- β-Lu₂Si₂O₇: HSE06 hybrid DFT volume 12.6 Å³/atom [lab value: volume 12.51 Å³/atom (293 K, diffraction)]
- Ta₅V₃ (space group P4/mmm, #123): PET-OMAD-S (machine-learned potential) volume 15.9 Å³/atom
- CsTmO₂ (space group R3̄m, #166), in the RbTmO₂ lattice: DFT (PBEsol) longitudinal speed of sound in a polycrystal 4.729 km/s, transverse speed of sound in a polycrystal 2.482 km/s, elastic Debye temperature 326.3 K
- Pd₂AsTe₃ (space group P3̄m1, #164): MACE-MPA-0 (machine-learned potential) volume 24.2 Å³/atom
- SnGe₁₂Si (space group R3m, #160), external pressure of 6 GPa: HSE06 hybrid DFT calculated smallest direct gap 0.450 eV
- CoCu6 (space group R-3m): EAM (force field) bulk modulus 136 GPa
- Ti₃Co₂Cu (space group P4/mmm, #123), under +0.75% shear between [001] and [100]: EAM (force field) energy relative to the unstrained cell 0.222 meV/atom, shear stress 0.658 GPa
- ZrRe₃S₅Te₃ (space group P3m1, #156): DFT-LDA density of states within about 0.4 eV of the Fermi level 0.813 states/eV per atom
- KLaSn₂O₆ (space group P4/mmm, #123): vdW-DF-cx bulk modulus 148 GPa
- IrGe (space group C2/m, #12): HSE06 hybrid DFT formation energy -0.34 eV/atom [lab value: IrGe (Pnma): formation enthalpy -66.21 kJ/mol (direct synthesis calorimetry)]
- KBa₂O₆Br (space group Fm3̄m, #225): DFT (PBEsol) static dielectric constant 17.1
- CsAu₂Br₃ (space group Cmcm, #63): DFT-LDA hole mass (harmonic mean over directions) 0.896 m_e
- Au₄Ag₃ (space group Immm, #71): r2SCAN meta-GGA lattice constant a 2.879 Å, lattice constant b 4.156 Å, lattice constant c 20.36 Å, density 15.15 g/cm³, mean distance to the nearest neighbour 2.879 Å
- AsOFCl₂ (space group P2₁/c, #14), external pressure of 4 GPa: r²SCAN+D3(BJ) calculated smallest direct gap 3.682 eV
- Pd₇Al (space group I4/mmm, #139), +1.6% equibiaxial strain in (001): DFT (PBEsol) density of states within about 0.2 eV of the Fermi level 1.152 states/eV per atom, mean in-plane stress, positive in tension 2.231 GPa
- AuAlS₂ (space group P4₂/m, #84): WC (remark: doubtful: it relaxed to a cell whose proportions differ from the given one's by over 8%; without LO-TO splitting) highest zone-center phonon 500 cm-1
- Lu₃Ru₂Zn₄ (space group C2/m, #12): PET-OMat-S (machine-learned potential) formation energy -0.35 eV/atom
- CI₂Se₄ (space group Pna2₁, #33): rVV10 (remark: doubtful: it relaxed to a cell whose proportions differ from the given one's by over 8%) calculated smallest direct gap 1.194 eV
- SrCoInF7 (space group C2/c): PBE+U formation energy -3.07 eV/atom
- PbTeWO₆ (space group P3, #143): DD-r²SCANH calculated band gap 4.62 eV
- La₃RhSe₂ (space group I4/mmm, #139): PET-OMat-S (machine-learned potential) formation energy -1.53 eV/atom
- CuAu-I-type PtMn: AM05 largest spin moment on one atom 3.413 μB [lab value: ordered moment 4.3 μB (for Mn, atomically ordered)]
- FeCuSi (space group P6₃/mmc, #194): rev-vdW-DF2 (remark: not the ground state) density of states within about 0.2 eV of the Fermi level 0.655 states/eV per atom, spin polarisation near the Fermi level -34.38 %, largest spin moment on one atom 1.338 μB
- CoTeI (space group P2₁/m, #11): r²SCAN+rVV10 (remark: doubtful) electron effective mass 0.48 m_e
- Cd3Zn2Te4Se (space group Cm), at 1.5 GPa: r2SCAN meta-GGA volume 30.1 Å³/atom
- CrPt₉Cu₂ (space group P4/mmm, #123): DFT (PBEsol) lattice constant a 3.846 Å, lattice constant c 11.54 Å, density 18.83 g/cm³, mean distance to the nearest neighbour 2.710 Å
- InSnCrF6 (space group P3): r²SCAN+rVV10 (remark: doubtful) lowest optical phonon at the zone centre (negative if imaginary) 38.88 cm⁻¹
- Ga₂In₂As₃Sb (space group P3m1, #156): PET-OMat-S (machine-learned potential) volume 28.3 Å³/atom
- La3Fe2O3P2 (space group I4/mmm), +1.5% shear strain between [100] and [001]: r2SCAN meta-GGA mean distance to the nearest neighbour 2.216 Å, shortest distance from P to its first shell of neighbours 1.856 Å, longest distance from P to its first shell of neighbours 1.856 Å
- Co₂CuAl₄ (space group C2/m, #12): DFT (PBEsol) volume 13.4 Å³/atom
- AuSnBi (space group P4̄3m, #215): DFT-LDA (remark: doubtful) density of states within about 0.4 eV of the Fermi level 0.516 states/eV per atom
- Hf2W (space group C2/m): DFT (PBEsol) bulk modulus 147 GPa